When Ta3N5 (Cmcm) is measured, the volume is 12.82 Å³/atom (diffraction). Calculations on anosovite-type tritantalum pentanitride with rev-vdW-DF2 yield a volume of 12.9 Å³/atom.

In the lab, ZrZn (Pm-3m) shows a volume of 18.56 Å³/atom (diffraction). With rev-vdW-DF2, we obtain for ZrZn (Pm-3m) a volume of 18.3 Å³/atom.

Calculations on Ti2P (P-62m, #189) with rev-vdW-DF2 yield a volume of 14.6 Å³/atom.

With rev-vdW-DF2, we obtain for AlPd2 (Pnma, #62) a volume of 14.5 Å³/atom.

With rev-vdW-DF2, we obtain for AlB2-type NbB2 (P6/mmm) a volume of 9.2 Å³/atom.

In the lab, HfH2 (I4/mmm) shows a volume of 8.77 Å³/atom (diffraction). With rev-vdW-DF2, we obtain for ε-HfH2 (I4/mmm) a volume of 8.7 Å³/atom.

In experiments on NiAl (Pm-3m), the volume is 11.96 Å³/atom (diffraction). With DFT-r2SCAN, we obtain for nickel monoaluminide (Pm-3m, #221) (CsCl-type structure) a volume of 11.7 Å³/atom.

In the lab, W2B (I4/mcm) shows a volume of 12.26 Å³/atom (diffraction). With rev-vdW-DF2, we obtain for tungsten hemiboride (I4/mcm, #140) a volume of 12.3 Å³/atom.